DFT results

Au2In (Cmcm) (in the Li2In lattice) was studied in HSE12, where its computed band-gap energy equals 0.00 eV. Within HSE06@PBE, CaMg2Sb2 (P-3m1) (biaxially strained by +1% in the (0001) plane) is found to have a computed band-gap energy of 1.21 eV. B2AsP (P-4m2) (2 + 2 superlattice) was studied in M06-SX, where its computed band-gap energy equals 1.62 eV. TaWMo2S8 (P3m1) (in the TaWV2S8 lattice) was studied in HSE06+D3(BJ), where its computed band-gap energy equals 0.00 eV. Within r²SCAN, Na2MgZnAs2 (P-4m2) is found to have a computed band-gap energy of 0.87 eV. TiSn2C3 (P6_3mc) was studied in HSE, where its computed band-gap energy equals 1.73 eV. Within HSE03, Sr6SeSTe4 (C2/m) is found to have a computed band-gap energy of 2.30 eV. Within r2SCAN-L, Zr4TiMoN6 (P3m1) is found to have a computed band-gap energy of 0.00 eV. Measurements on MoSe2 (3-layer polytype, R3m) find an optical gap of 1.4 eV (nanostructure, 2 layers, 4 K, photoluminescence). Within evGW0@r2SCAN, 3R-molybdenum diselenide (R3m) is found to have a computed band-gap energy of 1.29 eV. Within r²SCAN, YSc2In3N6 (P-3m1) is found to have a computed band-gap energy of 1.11 eV. Within revM06, GaAlBN3 (Imm2) is found to have a computed band-gap energy of 6.06 eV. Within GGA-PBEsol, Hf2TiGeC4 (P3m1) (on the lattice of Hf2TiSiC4) is found to have a computed band-gap energy of 0.72 eV. Within SCAN+rVV10, InGa2AlAs4 (Pmm2) (+1.6% biaxial strain in the (001) plane) is found to have a computed band-gap energy of 0.62 eV. Within HISS, Hf2TiN3 (Immm) is found to have a computed band-gap energy of 0.00 eV. Within HSE, CsGaGeBrCl5 (P1) (in the RbGaGeBrCl5 lattice) is found to have a computed band-gap energy of 3.96 eV. Within r²SCAN, ordered Ba0.25Ca0.75O (Cmmm) is found to have a computed band-gap energy of 3.22 eV.